Simulation summary

Q: What does HISS give for tetragonal Ce1 Ge3 Ir1 (I4mm)?
A: The average DOS within approximately ±0.2 eV of the Fermi level is 0.209 states/eV per atom, the spin polarisation near the Fermi level is -3.60 % and the largest single-site spin moment (m_max) is 0.993 Bohr magnetons.
In experiments on it, the ordered moment is 0.62 μB (for Ce, 1.5 K, powder neutron diffraction).

Task: estimate the HSE06 result for Hf_Ta in cubic Co4 Rh1 Ta1 (F-43m) (substituted fraction x = 1/4) (remark: doubtful: the cells may be in different spin or electronic states, so their differences needn't come from the stated change).
Answer: substitutional energy -0.79 eV